Computed values

r2SCAN+rVV10 gives GaHI₄ (P1̄) an average partial charge on gallium by Bader partitioning of 1.04 e, an average partial charge on hydrogen by Bader partitioning of 0.11 e and an average partial charge on iodine by Bader partitioning of -0.29 e.

r²SCAN gives K₂LiAlH₆ (R3̄m) a C11 of 63.8 GPa, a C12 of 14.9 GPa, a C13 of 6.2 GPa, a C33 of 74.2 GPa, a C44 of 20.6 GPa and a C14 of 0.7 GPa.

r²SCAN predicts that CaCu₂Al (R3̄m) has a formation energy per atom of -0.3 eV/atom.

r²SCAN gives Zr₂Ni₄AlSi₃ (P4̄m2) an average partial charge on zirconium by Bader partitioning of 1.71 e, an average partial charge on nickel by Bader partitioning of -1.26 e, an average partial charge on aluminum by Bader partitioning of 1.91 e and an average partial charge on silicon by Bader partitioning of -0.09 e.

r2SCAN+U predicts that Rb₃Mn₄F₁₂ (Im3̄m) has a Rb 4p PDOS per atom integrated over occupied states of 6.0, a band center ε_4p − EF of occupied Rb states of -9.69 eV, a Mn 3d PDOS per atom integrated over occupied states of 5.0, a band center ε_3d − EF of occupied Mn states of -3.00 eV, a F 2p PDOS per atom integrated over occupied states of 5.8 and a band center ε_2p − EF of occupied F states of -4.61 eV.

r2SCAN+rVV10 gives Rb₃KW₂S₈ (P3̄m1) a Rb 4p PDOS per atom integrated over occupied states of 6.0, a band center ε_4p − E_VBM of occupied Rb states of -10.11 eV, a K 3p PDOS per atom integrated over occupied states of 6.0, a band center ε_3p − E_VBM of occupied K states of -12.81 eV, a W 5d PDOS per atom integrated over occupied states of 4.6 and a S 3p PDOS per atom integrated over occupied states of 4.7.

r²SCAN predicts that Zr₃Ni₇As₄ (C2/m) has a mean Bader basin volume V_Bader of Zr of 13.3 Å³, a mean Bader basin volume V_Bader of Ni of 12.2 Å³ and a mean Bader basin volume V_Bader of As of 17.3 Å³.

r²SCAN gives BiAlIrO6 (P-31c) an Ir 5d PDOS per atom integrated over occupied states of 6.1, a band center ε_5d − E_VBM of occupied Ir states of -5.15 eV, an O 2p PDOS per atom integrated over occupied states of 4.9 and a band center ε_2p − E_VBM of occupied O states of -3.75 eV.

r2SCAN+U predicts that Ni₂PdTiO₆ (R3) has a Ti-site Vzz of 1.02 ×10²¹ V/m², an asymmetry parameter of the electric field gradient at Ti of 0.00, a modulus of the titanium nuclear quadrupole coupling e²Qq/h of 6.06 MHz and a highest pure quadrupole resonance frequency of titanium of 1.30 MHz.

r2SCAN+U gives Na₄Mn₂(P₂O₇)F₆ (P2/c) a bulk modulus K of 54 GPa.

r²SCAN predicts that Mg2Cu (I4/mcm) has a smallest copper–copper separation d_min of 2.60 Å and a Mg–Cu nearest-neighbor distance of 2.71 Å.

HSE06 gives bixbyite Gd₂O₃ a calculated minimum vertical gap between the valence and conduction bands of 5.18 eV. As measured, Gd2O3 (C2/m) has an optical gap of 5.1 eV (roughly, at an unstated temperature, by electron energy-loss spectroscopy, on a thinned polycrystal).